Computed values

- Sb$_{4}$S$_{3}$SeTe$_{2}$, free-standing 2D crystal: HSEsol (remark: doubtful) electron affinity (EA) 4.52 eV
- gamma-InSe (R3m), sheet, 2 layers: PBE0@PBE theoretical direct gap E$_{g}$,dir 2.293 eV; vs experimental value: bulk InSe (rhombohedral, R3m): smallest direct gap = 1.35 eV
- Ga$_{5}$AlP$_{2}$As$_{4}$ (Pm): GGA-PBEsol theoretical largest eigenvalue gap in the neighborhood of the Fermi level 0.962 eV, theoretical electronic gap between occupied and empty levels 0.962 eV
- BiCuSeO (P4/nmm): GGA-PBE lattice parameter a 3.955 Å, cell parameter along the c axis 9.098 Å, volumetric mass density 8.576 g/cc, mean nearest-neighbour distance 2.440 Å, shortest interatomic distance 2.351 Å; vs experimental value: a = 3.928, c = 8.931 Å (tetragonal layered, LaFeAsO-type, 298 K, powder XRD), density = 8.9 g/cm³ (298 K, theoretical density from cell)
- (100) tetragonal HfO$_{2}$ surface, t$_{film}$ = 3.6 Å: GGA-PBEsol surface energy per unit area 1.01 J m⁻²
- tetradymite-type Bi$_{2}$Se$_{2}$Te: GGA-PBEsol theoretical bandgap 0.50 eV; vs experimental value: Bi2Se2Te (alloy, R-3m): band gap = 0.25 eV (ARPES at 10-80 K)
- InGaTe$_{2}$ (I222): GGA-PBEsol mean nearest-neighbour (NN) distance of gallium for a coordination number of 4 3.012 Å
- GeSiN2O (P21): r²SCAN+D3(BJ)-ATM theoretical bandgap 4.51 eV
- Ag, thin (0001)-oriented layer, film thickness ~14 Å: PW91 D(E) averaged from about 0.2 eV below to about 0.2 eV above E$_{F}$ 0.304 states/eV per atom
- TaAs, (100) film, about 9 Å thick, with Ge for the outermost As: SCAN D(E) averaged from about 0.2 eV below to about 0.2 eV above E$_{F}$ 0.599 states/eV per atom
- CrB-type NbB: r²SCAN D(E) averaged from about 0.2 eV below to about 0.2 eV above E$_{F}$ 0.226 states/eV per atom, ⟨v$_{F}$⟩ 6.144 10⁵ m/s
- In$_{2}$TeSe (Cm), free-standing 2D crystal, 2L: PBE+D3(BJ) hole effective mass (harmonic mean over directions) 1.927 m₀
- CsKB$_{6}$H$_{6}$ (F$\bar{4}$3m): revPBE (remark: doubtful: it includes the strain energy of another functional's geometry) energy relative to the composition-weighted average of KB$_{3}$H$_{3}$ and CsB$_{3}$H$_{3}$ in their Fm$\bar{3}$m forms 6.382 meV/atom
- tetragonal SnO, free-standing 2D crystal, 1 monolayer: LDA electron affinity (EA) 2.73 eV; vs experimental value: SnO (P4/nmm): electron affinity = 3.8 eV (printed film about 4 nm thick, UPS)
- WMoN$_{2}$ (P6$_{3}$/mmc), Sb replacing W (Sb$_{\mathrm{W}}$), sublattice concentration 1/8: WC (remark: doubtful: it includes the strain energy of another functional's geometry) substitutional energy 5.82 eV
- In2Sb2S3Te3 (Cm): PET-OMat-S+D3(BJ) (machine-learned potential) G$_{Hill}$ 16.62 GPa, E$_{Hill}$ 42.53 GPa